* manganese aluminum boride MAB phase [Cmmm]: PBEsol+SOC D(E) averaged from about 0.2 eV below to about 0.2 eV above E_F 0.544 states/eV per atom, maximum local spin moment 0.420 Bohr magnetons, largest single-atom μ_orb (magnitude) 0.001 Bohr magnetons [measured: ordered moment 0.71 μB (for Mn, at 1.6 K, by neutron diffraction)]
* MgCuSn [F-43m]: BEEF-vdW D(E) averaged from about 0.2 eV below to about 0.2 eV above E_F 0.343 states/eV per atom, Fermi-surface average of v_F 9.951 10⁵ m/s, directionally averaged bare plasma frequency 6.995 eV, direction-averaged ρλ 10.79 10⁻¹⁶ Ω m²
* SiTa [I41/amd]: DFT-PBEsol D(E) averaged from about 0.2 eV below to about 0.2 eV above E_F 0.694 states/eV per atom, Fermi-surface average of v_F 4.756 10⁵ m/s, directionally averaged bare plasma frequency 6.144 eV, basal-plane Drude plasma energy ħω_p 6.227 eV, c-axis Drude plasma frequency 5.977 eV, direction-averaged ρλ 8.071 10⁻¹⁶ Ω m²
* AgSn2 [Fm-3m]: HISS (remark: doubtful) D(E) averaged from about 0.2 eV below to about 0.2 eV above E_F 0.475 states/eV per atom, Fermi-surface average of v_F 11.85 10⁵ m/s
* ZrCoZnIn [F-43m]: DFT-PBEsol D(E) averaged from about 0.2 eV below to about 0.2 eV above E_F 0.381 states/eV per atom, Fermi-surface average of v_F 1.877 10⁵ m/s, Hill-averaged shear modulus G_H 43.66 GPa, Young's modulus (Voigt–Reuss–Hill average) 118.6 GPa, elastic constant C11 168.7 GPa, elastic constant C12 124.2 GPa
* AuCuIn4 [P4/mmm], ε_biax = +0.5% in the (110) plane: DFT-PBEsol D(E) averaged from about 0.2 eV below to about 0.2 eV above E_F 0.337 states/eV per atom, ΔE vs. the undeformed cell 0.277 meV per atom, mean in-plane stress σ_∥ (positive = tensile) 0.496 GPa
* Li2CrO2 [P-3m1]: DFT-HSE06 (remark: not the ground state) D(E) averaged from about 0.2 eV below to about 0.2 eV above E_F 0.071 states/eV per atom, spin polarisation near the Fermi level -0.06 %, maximum local spin moment 2.643 Bohr magnetons
* Os3Al [Fm-3m]: revTPSS D(E) averaged from about 0.2 eV below to about 0.2 eV above E_F 1.024 states/eV per atom, Fermi-surface average of v_F 2.543 10⁵ m/s
* C4MoTa2Zr [Pmmm]: HISS D(E) averaged from about 0.2 eV below to about 0.2 eV above E_F 0.251 states/eV per atom
* Ge2PdSrZn [I-4m2], at the lattice parameters of SrMgPdGe2: WC D(E) averaged from about 0.2 eV below to about 0.2 eV above E_F 0.375 states/eV per atom
* wurtzite indium bismuthide: DFT (LDA) D(E) averaged from about 0.2 eV below to about 0.2 eV above E_F 0.062 states/eV per atom
* CuInPd [C2/m]: DFT (LDA) D(E) averaged from about 0.2 eV below to about 0.2 eV above E_F 0.386 states/eV per atom